{"compound": "SnMnSr2O6", "space_group": "I4/m", "method": "HSE06 hybrid DFT", "magnetic moment [μ_B/atom]": 0.30}
{"compound": "PtS2O8", "space_group": "C2/m", "method": "SCAN+rVV10", "remark": "doubtful: it relaxed to a cell whose proportions differ from the given one's by over 8%", "cell volume per atom [Å3/atom]": 12.6}
{"compound": "Sn2AuPd2", "space_group": "P3m1", "method": "r²SCAN+SOC", "density of states within about 0.2 eV of the Fermi energy [states/eV per atom]": 0.337}
{"compound": "Pt2W", "space_group": "Immm", "system": "uniaxial strain ε = -0.75% along [100]", "method": "EAM (force field)", "remark": "without LO-TO splitting", "top zone-centre optical mode [cm-1]": 135}
{"compound": "LiAg2Si", "space_group": "Fm-3m", "system": "on the lattice of LiCu2Si", "method": "HSE06 hybrid DFT", "remark": "without LO-TO splitting", "top zone-centre optical mode [cm-1]": 490}
{"compound": "CuPdScGe2", "space_group": "I-4m2", "system": "-3.6% biaxial strain parallel to (001)", "method": "r2SCAN meta-GGA", "theoretical energy gap [eV]": 0.00}
{"compound": "rock-salt GaN", "space_group": "Fm-3m", "measured": "GaN (P63mc): band gap 3.34 eV", "method": "DFT-LDA", "theoretical smallest valence-to-conduction band gap at the same k-point [eV]": 2.830}
{"compound": "ordered ZnS0.25Se0.75", "space_group": "P-4m2", "method": "DFT (PBEsol)", "remark": "without LO-TO splitting", "top zone-centre optical mode [cm-1]": 298}